Q: What does r2SCAN+rVV10 give for Pt$_{6}$GaAs (space group P4/mmm)?
A: The DOS within ~0.2 eV of E$_{F}$ is 0.653 states/eV per atom.

Q: What does DFT-PBEsol give for NbCoAl (space group Amm2) (+1% uniaxial strain along [010], other dimensions held)?
A: The DOS within ~0.4 eV of E$_{F}$ is 0.951 states/eV per atom, the E(ε) − E(0) is 1.309 meV/atom and the applied uniaxial stress (σ > 0 for tension) is 3.365 GPa.

Q: What does DFT-PBEsol give for CuMnO2 (space group C2/m) (+3.6% shear strain between [001] and [010]) (remark: not the ground state)?
A: The average nearest-neighbor distance is 1.848 Å, the minimum first-shell coordination distance d$_{min}$ of O is 1.823 Å and the longest O–neighbour distance in the first coordination sphere is 1.937 Å.

Task: estimate the DFT-PBE result for Y$_{2}$AlCoO$_{6}$ (space group P$\bar{6}$m2) (on the lattice of Y2MnCoO6).
Answer: DOS within ~0.2 eV of E$_{F}$ 0.441 states/eV per atom, spin polarization around the Fermi energy -85.66 % and largest atomic spin magnetic moment 1.641 Bohr magnetons

Q: What does DFT-PBEsol give for PbSnTe2 (space group Pmma) (+1% biaxial strain in the (001) plane)?
A: The cell volume per atom is 32.8 Å³ per atom.

Q: What does DFT-r2SCAN give for SrMn$_{4}$InO$_{7}$ (space group Cmc2$_{1}$)?
A: The net spin moment is 0.04 Bohr magnetons per atom.

Task: estimate the SevenNet-l3i5 (machine-learned potential) result for TiMoRu3Co3 (space group Pm).
Answer: heat of formation -0.15 eV per atom

Task: estimate the PET-OMAD-S (machine-learned potential) result for Sn$_{2}$SbBr (space group P$\bar{6}$m2).
Answer: Hill shear modulus 10.02 GPa, VRH-averaged elastic modulus E 27.54 GPa, elastic stiffness constant C$_{11}$ 43.07 GPa, elastic stiffness constant C$_{12}$ 29.70 GPa, elastic stiffness constant C$_{13}$ 33.24 GPa and elastic stiffness constant C$_{33}$ 56.36 GPa

Task: estimate the DFT (LDA) result for SnSiO$_{4}$ (space group I4$_{1}$md).
Answer: CBM effective mass 0.30 m0

Experiment gives HfO2 (phase not stated) an electronic permittivity of 4 (from refractive index squared).
Task: estimate the DFT-PBEsol result for t-HfO$_{2}$.
Answer: average high-frequency dielectric constant 5.133

Q: What does PET-OMat-S (machine-learned potential) give for MnCo$_{3}$Ni (space group R3m) (at 4 GPa)?
A: The cell volume per atom is 10.3 Å³ per atom.

Q: What does DFT-PBE give for Sr$_{2}$TiRuO$_{6}$ (space group I4/m) (+2.4% biaxial strain in the (001) plane)?
A: The lattice parameter along the a axis is 5.707 Å, the lattice parameter c is 7.794 Å, the mass density is 5.498 g/cm³, the average nearest-neighbor distance is 2.135 Å, the minimum first-shell coordination distance d$_{min}$ of Ti is 1.930 Å and the longest Ti–neighbour distance in the first coordination sphere is 2.013 Å.

Task: estimate the DFT-PBEsol result for rock-salt InAs (space group Fm$\bar{3}$m).
Answer: DOS within ~0.2 eV of E$_{F}$ 0.567 states/eV per atom and average Fermi velocity 8.378 10⁵ m/s

Q: What does DFT-PBEsol give for Sc$_{3}$In$_{2}$AlN$_{6}$ (space group P3m1) (+0.75% biaxial strain in the (0001) plane)?
A: The lattice parameter along the a axis is 3.187 Å, the lattice parameter c is 15.42 Å, the mass density is 5.822 g/cm³, the average nearest-neighbor distance is 2.226 Å, the minimum first-shell coordination distance d$_{min}$ of N is 2.136 Å and the longest N–neighbour distance in the first coordination sphere is 2.328 Å.

Q: What does DFT-PBEsol give for ScGaN$_{2}$ (space group P4/mmm)?
A: The cell volume per atom is 10.4 Å³ per atom.

Task: estimate the PBE+D3(BJ) result for B$_{4}$N$_{3}$P (space group R$\bar{3}$m) (+3% shear strain between [1-100] and [11-20]) (remark: doubtful).
Answer: reciprocal of the direction-averaged inverse hole effective mass 1.043 m0

Experiment gives ZrGeO4 (I41/a) a bulk modulus of 238 GPa (high-pressure angle-dispersive powder X-ray diffraction).
Task: estimate the DFT (LDA) result for ZrGeO$_{4}$ (space group I$\bar{4}$m2).
Answer: incompressibility 192 GPa

Q: What does DFT-PBEsol give for TaCo$_{7}$ (space group P4/mmm)?
A: The calculated band gap E$_{g}$ is 0.00 eV.

Measurements on MgTe (P63mc) find a band gap of 3.49 eV (β, wurtzite, direct).
Task: estimate the B3LYP result for wurtzite MgTe.
Answer: calculated band gap E$_{g}$ 3.76 eV

Task: estimate the rSCAN result for HfSn$_{2}$PtSe$_{8}$ (space group C2/m).
Answer: calculated lowest direct band-gap energy E$_{dir}$ 0.461 eV

Q: What does DFT-PBEsol give for defect chalcopyrite ZnGa$_{2}$S$_{4}$ (+1% uniaxial strain along [100], other dimensions held)?
A: The CBM effective mass is 0.22 m0.

Q: What does PET-MAD-S 1.6 (machine-learned potential) give for TaNbN$_{2}$ (space group P$\bar{6}$)?
A: The cell volume per atom is 11.4 Å³ per atom.

Task: estimate the PBE+D3(BJ) result for HfSnS$_{3}$Se (space group P3m1).
Answer: cell volume per atom 22.7 Å³ per atom

As measured, MnPt (P4/mmm) has a volume of 14.66 Å³/atom (diffraction).
Task: estimate the DFT-PBEsol result for L10 MnPt (remark: doubtful: the run may have ended in a false, metastable or unconverged electronic or spin state).
Answer: cell volume per atom 13.9 Å³ per atom

Task: estimate the DFT-r2SCAN result for PbHgSeTe (space group Pmm2) (remark: doubtful: it includes the strain energy of another functional's geometry).
Answer: heat of formation -0.24 eV per atom

Experiment gives unstrained Se (P3121) a volume of 26.10 Å³/atom (diffraction).
Task: estimate the r2SCAN+D3(BJ) result for Se (space group P3121) (-1.5% biaxial strain in the (0001) plane) (remark: doubtful: it relaxed to a cell whose proportions differ from the given one's by over 8%).
Answer: cell volume per atom 26.3 Å³ per atom

Q: What does PET-OMat-S (machine-learned potential) give for Hf$_{2}$RuNb$_{2}$N$_{5}$ (space group R3m)?
A: The elastic stiffness constant C$_{44}$ is 136.1 GPa, the ν$_{H}$ is 0.311, the polycrystalline longitudinal sound velocity is 6.154 km s⁻¹, the v$_{t}$ (polycrystal) is 3.221 km s⁻¹ and the Debye temperature from elastic constants is 481.7 K.

Task: estimate the DFT-PBEsol result for In$_{3}$GaN$_{4}$ (space group P3m1) (+3.6% biaxial strain in the (10-10) plane).
Answer: E(ε) − E(0) 27.86 meV/atom and mean in-plane stress σ$_{∥}$ (positive = tensile) 8.480 GPa

Q: What does DFT-PBEsol give for a sheet of ScSb3Se2Te4 (+2.4% uniaxial strain in its plane, at right angles to a shortest lattice vector)?
A: The calculated lowest direct band-gap energy E$_{dir}$ is 0.824 eV.

Task: estimate the RPBE result for PbSb$_{2}$O$_{6}$ (space group P$\bar{3}$1m).
Answer: reciprocal of the direction-averaged inverse hole effective mass 0.805 m0

Task: estimate the DFT-PBEsol result for MnNi4Co5 (space group P3m1) (+3% uniaxial strain along [1-100], other dimensions held).
Answer: DOS within ~0.2 eV of E$_{F}$ 1.269 states/eV per atom, spin polarization around the Fermi energy -47.27 %, largest atomic spin magnetic moment 1.751 Bohr magnetons, E(ε) − E(0) 10.82 meV/atom and applied uniaxial stress (σ > 0 for tension) 10.55 GPa

Q: What does PET-OMat-S (machine-learned potential) give for Nb2TiTaO8 (space group Pmmm) (remark: without LO-TO splitting)?
A: The ω$_{max}$(Γ) is 724 1/cm.